DFT-PBEsol run on TiMoCo(010) surface (space group Ima2), 8.8 Å thick film finished: mean distance to the nearest neighbour = 2.434 Å, distance between the film's outermost nuclei = 7.420 Å, shortest distance between two atoms = 2.346 Å
DFT-r2SCAN run on MnFePdSi, (110) slab, ca. 8 Å thick, outermost iron exchanged for copper finished: work function = 4.64 eV
DFT-PBE run on Ca2CrMoO8 (space group I-4m2) (remark: doubtful) finished: formation energy = -2.49 eV/atom
PBE+D3(BJ) run on B3 MgO finished: volume = 11.9 Å³/atom; vs expt.: MgO (Fm-3m): volume 9.31 Å³/atom (296 K, diffraction)
DFT-r2SCAN run on ordered Hf0.2Zr0.4Ti0.4N (space group Cm), carbon-on-nitrogen substitution (next to 1 Hf, 1 Ti and 4 Zr), 1/15 substitution finished: density of states within about 0.4 eV of the Fermi level = 0.362 states/eV per atom
DFT-PBEsol run on K2CdZnBi2 (space group P-6m2), (11-20) surface, 4.8 Å film finished: surface energy = 0.38 J/m2
B3LYP run on ordered Hf0.5Ti0.5O2(100) surface (space group C2/m), 6.1 Å thick film finished: electron affinity = 2.95 eV
r²SCAN+D3(BJ) run on GaS (space group R-3m), atomically thin sheet, 1L nanosheet finished: cleavage energy = 0.26 J/m2